Computed values

Calculations on rhombohedral cesium zinc zirconium fluoride (Cs2Zn3ZrF12) (space group #166) (ε_biax = +1.2% in the (0001) plane) with SevenNet-l3i5 (machine-learned potential) yield a volume per atom of 18.1 Å3/atom.

With PBEsol, we obtain for monoclinic intermetallic CoNi2Cu (space group #10) (ε_biax = -2.4% in the (010) plane) a volume per atom of 10.3 Å3/atom.

Calculations on orthorhombic Ti2SiGe (space group #47) (ε_biax = +2% in the (001) plane) with PBE (remark: doubtful) yield an elastic strain energy of 7.881 meV atom⁻¹.

Calculations on monoclinic HfO2 (space group #14) (ε_biax = +1.2% in the (001) plane) with r²SCAN+rVV10 (remark: doubtful) yield a directionally averaged hole effective mass (harmonic mean) of 2.418 m_0.

Calculations on monoclinic platinum iridium silicide (Pt3IrSi4) (space group #8) with r2SCAN yield a length of lattice vector a of 11.04 angstrom, a b-axis lattice constant of 7.180 angstrom, a c of 5.989 angstrom, a crystal density of 12.46 g/cm3, a mean NN distance of 2.409 angstrom and a lattice angle β of the conventional cell of 90.02 deg.

Calculations on tetragonal intermetallic TaNbGa6 (space group #123) ((001) biaxial strain, ε∥ = +3%, ε⊥ = 0) with LDA yield a density of states within about 0.2 eV of the Fermi energy of 0.218 states/eV per atom.

With PET-OMAD-S (machine-learned potential), we obtain for tetragonal C3Si (space group #115) (ε_biax = -2% in the (001) plane) an elastic strain energy of 12.04 meV atom⁻¹ and an average in-plane normal stress (+ tensile, − compressive) of -12.78 GPa.

With PET-MAD-S 1.6 (machine-learned potential), we obtain for InGa2P3 (space group Imm2) (+1% biaxial strain in the (001) plane) a volume per atom of 22.2 Å3/atom.

Calculations on trigonal Nb2S3Se (space group #156) with LDA yield a density of states within about 0.2 eV of the Fermi energy of 0.888 states/eV per atom.

With PET-OMat-S (machine-learned potential), we obtain for tetragonal copper gallium vanadium oxide (Cu4GaVO8) (space group #119) (remark: without LO-TO splitting) a maximum zone-center phonon frequency (no LO-TO splitting) of 736 1/cm.

With PBE+U, we obtain for orthorhombic MnY2SbO7 (space group #74) a volume per atom of 12.5 Å3/atom.

With PBEsol, we obtain for SnGe2O6 (space group C2) a volume per atom of 14.7 Å3/atom.

With BLYP, we obtain for TaTiSi2 (space group Cmmm) a theoretical band gap Eg of 0.00 eV.

Calculations on hexagonal GaP with WC yield a theoretical lowest direct band-gap energy E_dir of 1.296 eV. Experiment gives GaP (P63mc) a band gap of 2.19 eV (nanostructure, film, 10 K, photoluminescence excitation).

Calculations on orthorhombic GaTlOSe (space group #25) with PBEsol yield a volume per atom of 22.1 Å3/atom.

Calculations on SnMoSSe3 (space group P3m1) with rev-vdW-DF2 yield a volume per atom of 22.2 Å3/atom.

With PBE+D3, we obtain for rhombohedral intermetallic Sr2Zn4TlIn (space group #166) (remark: without LO-TO splitting) a maximum zone-center phonon frequency (no LO-TO splitting) of 151 1/cm.

With r2SCAN, we obtain for a sheet of hafnium zirconium selenide (HfZrSe4) (isotropic in-plane strain of +1.6%) an IP of 5.98 eV.

With PET-OMat-S (machine-learned potential), we obtain for cubic cesium rubidium cadmium fluoride (CsRbCd2F6) (space group #225) (+2% strain along [111], no Poisson relaxation) an elastic strain energy of 1.763 meV atom⁻¹ and an applied uniaxial stress (σ > 0 for tension) of 1.501 GPa.

With revPBE+D3(BJ), we obtain for PbHgTe2 (space group R3m) a theoretical band gap Eg of 0.48 eV.

With r2SCAN, we obtain for monoclinic magnesium zinc sulfide (Mg3ZnS4) (space group #12) (ε_biax = -2.4% in the (010) plane) (remark: doubtful) a me* of 0.35 m_0.

With PBE, we obtain for orthorhombic SiGe7 (space group #38) (uniaxial [010] strain of +2%) a largest Ge–ligand distance in the first coordination shell of 2.520 angstrom.

With PET-OMat-S+D3(BJ) (machine-learned potential), we obtain for Li3VO4 (space group Pmn21) (+1.5% biaxial strain in the (001) plane) an elastic strain energy of 1.950 meV atom⁻¹ and an average in-plane normal stress (+ tensile, − compressive) of 1.927 GPa.

Calculations on orthorhombic MoTi3CN (space group #44) with r2SCAN yield a largest N–ligand distance in the first coordination shell of 2.130 angstrom.